Calculated properties

Crystal	Symmetry	Case	experimental value	Method	Remark	Result
As1 Cs3 Nb2 Se11	Cc	-	-	HSEsol	-	a-axis length 15.150 Å; b-axis length 13.926 Å; c-axis length 10.150 Å; lattice parameter β 97.44 degrees
Ag2 K1 S4 Sb1	I-42m	-	-	HSE06+D3	-	calculated smallest direct band-gap energy E_g,dir 2.15 eV
shandite Co3Sn2S2	-	-	ordered moment 0.33 μB (rhombohedral shandite, single crystal, for Co, 10 K, SQUID hysteresis loop)	RPBE	-	site-resolved spin magnetic moment of Co 0.37 μB
rock-salt RbCl	Fm-3m	-	zone-centre TO phonon 119 cm⁻¹ (far-infrared spectroscopy)	PET-MAD, harmonic, on a structure that the potential relaxed and DFT didn't	-	transverse optical phonon frequency at the Γ point 119 cm-1
Al	Fm-3m	-	a = 4.05 Å (pure aluminum)	r2SCAN	-	a-axis length 3.987 Å
Li2SiO3	Cmc21	-	formation enthalpy -1649.5 kJ/mol (single crystal, 298.15 K)	PBE	-	heat of formation -2.53 eV per atom
α-Bi2Se3	-	-	a = 4.127, c = 28.635 Å (rhombohedral, quintuple-layer structure, single crystal, hexagonal setting, X-ray diffraction)	r2SCAN-L	-	a-axis length 4.170 Å; c-axis length 30.186 Å
zinc-blende ZnS	F-43m	-	formation enthalpy -202.9 kJ/mol (sphalerite, 298 K)	LDA	-	heat of formation -0.85 eV per atom
franklinite (ZnFe2O4)	-	-	formation enthalpy -1179 kJ/mol (298 K)	r2SCAN	-	heat of formation -1.64 eV per atom
Sr2YbNbO6	P21/c	-	-	r2SCAN+D3	-	heat of formation -3.34 eV per atom
rock-salt MgS	-	-	bulk modulus 78.9 GPa (powder, high-pressure equation of state)	HSE06+D3	-	bulk modulus B_0 88 GPa
alpha-MnS	Fm-3m	-	-	PBE+U	in its own antiferromagnetic order	net magnetization 0.00 μ_B/atom
Cs	Im-3m	-	a = 6.14 Å (bcc, 298 K)	revTPSS	-	a-axis length 6.216 Å
Cr2 Ni1 O4	Fd-3m	-	a = 8.32 Å (H1_1 (spinel type), diffraction)	RPBE	-	a-axis length 8.423 Å
Cs2 Hg1 S8 Sn3	P2_12_12_1	-	-	PBE0	-	heat of formation -0.71 eV per atom
Te3 Tl2	Cc	structure from r2SCAN with the rVV10 vdW correction	Te3 Tl2 (C2/c): band gap 0.7 eV (single crystal, conductivity and Hall effect)	mTASK	-	calculated E_g 0.86 eV